Calculated properties

| compound | space group | theory | remark | ω_max(Γ) [1/cm] | experiment |
|---|---|---|---|---|---|
| InGa3AlSb5 | Cm | PET-OMat-S (machine-learned potential) | without LO-TO splitting | 301 | - |
| CrRuIrGa | No. 216 | r2SCAN meta-GGA | not the ground state; without LO-TO splitting | 253 | - |
| NbWSSe3 | No. 31 | rVV10 | without LO-TO splitting | 358 | - |
| SrIn2N2 | No. 194 | GGA-PBEsol | without LO-TO splitting | 482 | - |
| Pd3In | No. 194 | MACE-MPA-0 (machine-learned potential) | without LO-TO splitting | 188 | - |
| Y5P4S | No. 87 | SevenNet-0 (machine-learned potential) | without LO-TO splitting | 293 | - |
| ScHfAu4 | C2/m | PET-OMat-S (machine-learned potential) | without LO-TO splitting | 226 | - |
| Ba2CuZn | No. 194 | GGA-PBEsol | without LO-TO splitting | 154 | - |
| Sc4RuPd3 | No. 123 | SevenNet-0 (machine-learned potential) | without LO-TO splitting | 224 | - |
| HfPt2S3Se3 | No. 8 | rVV10 | without LO-TO splitting | 320 | - |
| Y5HfP6 | No. 12 | GGA-PBEsol | without LO-TO splitting | 327 | - |
| Fe5Sn | No. 12 | GGA-PBEsol | without LO-TO splitting | 330 | - |
| V5Ir | No. 65 | GGA-PBEsol | without LO-TO splitting | 313 | - |
| Sr6Zn5Al | No. 65 | GGA-PBEsol | without LO-TO splitting | 176 | - |
| RhAl4Ge | I41/amd | MACE-MPA-0 (machine-learned potential) | without LO-TO splitting | 329 | - |
| Co2Ni7 | P-31m | EAM (force field) | without LO-TO splitting | 278 | - |
| Hf5MnRh4 | No. 123 | GGA-PBEsol | without LO-TO splitting | 235 | - |
| BaPtGa | No. 198 | GGA-PBEsol | without LO-TO splitting | 218 | - |
| Ca2MgSe3 | No. 71 | PET-OMat-S+D3(BJ) (machine-learned potential) | without LO-TO splitting | 237 | - |
| Ta4Ga2N | No. 55 | GGA-PBEsol | without LO-TO splitting | 591 | - |
| CuPd6AuSn4 | P-3m1 | GGA-PBEsol | without LO-TO splitting | 189 | - |
| V4Fe5Ga | No. 123 | GGA-PBEsol | without LO-TO splitting | 322 | - |
| In2S2Se | No. 15 | GGA-PBEsol | without LO-TO splitting | 319 | - |
| Y6AsSe5 | No. 12 | PET-OMAD-S (machine-learned potential) | without LO-TO splitting | 219 | - |
| TaFeGe | No. 189 | SevenNet-0 (machine-learned potential) | without LO-TO splitting | 264 | - |
| La4YIn5 | No. 123 | PET-OMat-S (machine-learned potential) | without LO-TO splitting | 131 | - |
| ScHfIrCu | No. 216 | GGA-PBEsol | without LO-TO splitting | 239 | - |
| Rb2H2Te | No. 15 | GGA-PBEsol | without LO-TO splitting | 4052 | - |
| NiMoO4 (nickel molybdate) | No. 63 | GGA-PBEsol | without LO-TO splitting | 907 | NiMoO4 (C2/m): highest zone-centre phonon 961.7 cm⁻¹ (single crystal, 295 K, Raman spectroscopy) |
| HfSn3S5Se3 | No. 6 | PET-MAD-S 1.6+D3(BJ) (machine-learned potential) | without LO-TO splitting | 334 | - |
| Mg4ZnSn3 | P4/mmm | PET-OMAD-S (machine-learned potential) | without LO-TO splitting | 199 | - |
| Pd3Au3Ga2 | No. 189 | GGA-PBEsol | without LO-TO splitting | 209 | - |